r2SCAN meta-GGA run on orthorhombic SiS₂ (Ibam, #72) finished: volume per atom = 26.6 Å³ per atom [experimental value: volume 24.96 Å³/atom (diffraction)]